Simulation summary

According to SG4, ordered Mg0.2Cd0.4Zn0.4O [#22] has a V/N of 13.5 Å3/atom.
At the rVV10 level, C18H10F2N2O4 [#2] shows a V/N of 10.0 Å3/atom. Measurements on it find a volume of 10.92 Å³/atom (293 K, diffraction).
At the rVV10 level, Mo2W2S5Te3 [P3m1] shows a V/N of 21.2 Å3/atom.
According to EAM (force field), Au2Cu3 [#43] has a V/N of 14.0 Å3/atom.
According to r2SCAN, Fe3PdNi12 [#123] has a V/N of 11.1 Å3/atom.
At the PBEsol level, TlNiAlF6 [#149] (ε_biax = +3.6% in the (0001) plane) shows a V/N of 15.8 Å3/atom.
At the r²SCAN+D3(BJ) level, PtTa2Te6 [C2/m] (at 1 GPa) shows a V/N of 26.4 Å3/atom.
According to rev-vdW-DF2, TiMo2S6 [Cm] (+2% biaxial strain in the (100) plane) has a V/N of 18.2 Å3/atom.
According to OFR2, Pt8Al [I4/mmm] has a V/N of 14.9 Å3/atom.
At the SCAN level, Re3Ir [#221] (ε_biax = +1% in the (001) plane) shows a V/N of 14.2 Å3/atom.
According to HSE06+D3(BJ), C18Br6 [Fdd2] has a V/N of 19.3 Å3/atom. As measured, it has a volume of 19.28 Å³/atom (150 K, diffraction).
At the r2SCAN level, Y5Nb2O12 [#12] (ε_biax = +2% in the (001) plane) shows a V/N of 13.7 Å3/atom.
At the PBEsol level, ScTaFeGe2 [#12] shows a V/N of 15.4 Å3/atom.
At the LDA level, Hg2ZnTe3 [#164] shows a V/N of 25.3 Å3/atom.
According to PBEsol, Rh8CuNi [#123] (under 8 GPa) has a V/N of 12.7 Å3/atom.
At the SevenNet-0 (machine-learned potential) level, LaYGeN2O2 [#156] shows a V/N of 17.3 Å3/atom.
At the PET-OMat-S (machine-learned potential) level, B2 CuTi [Pm-3m] shows a V/N of 14.6 Å3/atom. When CuTi (P4/mmm) is measured, the volume is 14.08 Å³/atom (diffraction).
According to r2SCAN, W2S [C2/m] has a V/N of 16.9 Å3/atom.
According to rVV10, Rn [Fm-3m] has a V/N of 59.7 Å3/atom.
At the rVV10 level, C7H3ClN2O2 [P-1] (+0.75% biaxial strain in the (001) plane) shows a V/N of 12.2 Å3/atom. In the lab, unstrained C7H3ClN2O2 (P-1) shows a volume of 12.91 Å³/atom (294 K, diffraction).
According to PBEsol, Pt3Ni3GeSi5 [#99] has a V/N of 13.2 Å3/atom.
According to TPSS, LaPd2 [#227] has a V/N of 19.8 Å3/atom.
At the HSE06 level, Zr2Ir3CuSi4 [#115] (ε_biax = +2% in the (001) plane) shows a V/N of 15.6 Å3/atom.
According to PET-OMAD-S+D3(BJ) (machine-learned potential), C7Br9N [#43] has a V/N of 21.4 Å3/atom.
According to PBEsol, Ti2NbTe4 [#12] (ε_biax = +1.5% in the (001) plane) has a V/N of 23.5 Å3/atom.
At the r²SCAN+rVV10 level, COSe [R3m] shows a V/N of 22.1 Å3/atom.
At the HSE06+D3 level, WMo2Se6 [P-6m2] (-1.5% biaxial strain in the (0001) plane) shows a V/N of 20.3 Å3/atom.
According to MACE-MPA-0 (machine-learned potential), Co5Pt4Ni [#156] has a V/N of 13.3 Å3/atom.
According to vdW-DF3-opt2, TaTe2 [#160] (under 6 GPa) has a V/N of 24.1 Å3/atom. In the lab, TaTe2 (C2/m) at ambient pressure shows a volume of 26.32 Å³/atom (diffraction).
At the r²SCAN+D3(BJ)-ATM level, TiZr6Bi [#147] shows a V/N of 22.3 Å3/atom.
According to PET-OMat-S (machine-learned potential), Mn5Co [#38] has a V/N of 10.6 Å3/atom.
At the PBEsol level, Ag2CuSbTe4 [#82] shows a V/N of 30.2 Å3/atom.